First-principles data

TiCrAlC (space group P-3m1), -2% biaxial strain in the (0001) plane; PET-MAD-S 1.6 (machine-learned potential); atomic volume: 12.0 Å3/atom
InGa3N4 (space group P-4m2), -1.2% biaxial strain in the (001) plane; HSE06@PBE; theoretical energy gap: 2.04 eV [measured: InGa3N4 (alloy, P63mc): band gap 2.55 eV (film, 105 nm, 295 K, optical transmission)]
ScIn3N4 (space group Pm-3m), -3% biaxial strain in the (001) plane; MACE-MPA-0+D3(BJ) (machine-learned potential); atomic volume: 12.0 Å3/atom
Sn2SeTe3 (space group P3m1); optB88-vdW (remark: doubtful: it includes the strain energy of another functional's geometry); E_f: -0.07 eV atom⁻¹
Ta3VO10 (space group Cm); r²SCAN+rVV10 (remark: doubtful: it includes the strain energy of another functional's geometry); E_f: -2.77 eV atom⁻¹
dinickel germanide (space group P6_3/mmc); r²SCAN; unit cell dimension a: 3.980 Å; cell parameter along the c axis: 5.036 Å; density: 9.135 g/cm³; nearest-neighbor distance averaged over all atoms: 2.371 Å; shortest center-to-vertex distance in the Ni coordination polyhedron: 2.298 Å; longest Ni–neighbour distance in the first coordination sphere: 2.620 Å [measured: a = 3.95, c = 5.04 Å (NiAs type)]
GeSi11 (space group Pmm2); GGA-PBEsol; longest Ge–neighbour distance in the first coordination sphere: 2.403 Å
Cd5SSe3Te (space group Imm2); r²SCAN; atomic volume: 29.3 Å3/atom
CaVMn2O7 (space group Pmmn); PBE+U; magnetic moment per atom: 0.64 Bohr magnetons per atom
Ti5Al2C3 MAX phase; GGA-PBE (remark: doubtful: it includes the strain energy of another functional's geometry); E_f: -0.79 eV atom⁻¹
In2GaSb3 (space group Imm2), +1.6% uniaxial strain along [010]; GGA-PBEsol; unit cell dimension a: 4.500 Å; lattice parameter b: 13.72 Å; cell parameter along the c axis: 6.316 Å; density: 5.660 g/cm³; nearest-neighbor distance averaged over all atoms: 2.711 Å; shortest center-to-vertex distance in the Sb coordination polyhedron: 2.660 Å
InScN2 (space group R3m); GGA-PBEsol; hole effective mass (harmonic mean over directions): 0.929 m₀; Voigt–Reuss–Hill shear modulus: 45.82 GPa; Hill Young's modulus EH: 124.1 GPa; stiffness matrix element C11: 229.5 GPa; stiffness matrix element C12: 113.5 GPa
Zr3Mo2Si3 (space group P63/mcm), on the lattice of Zr3Ti2Si3; RPBE; theoretical energy gap: 0.00 eV
GeSiO4 (space group P-42_1m), +1% biaxial strain in the (001) plane; CHGNet 0.3.0 (machine-learned potential); E_strain: 2.055 meV per atom; average of the two in-plane principal stresses (tension taken as positive): 3.825 GPa
Sc3InAl2N6 (space group Cm); GGA-PBEsol; Voigt–Reuss–Hill shear modulus: 141.6 GPa; Hill Young's modulus EH: 348.6 GPa; Voigt-Reuss-Hill Poisson ratio ν_VRH: 0.232; polycrystalline longitudinal elastic wave velocity vl: 8.888 km/s; transverse elastic wave velocity in the polycrystal: 5.254 km/s
CdZn5O6 (space group Pmm2), +0.8% biaxial strain in the (001) plane; PET-OMAD-S (machine-learned potential); atomic volume: 12.4 Å3/atom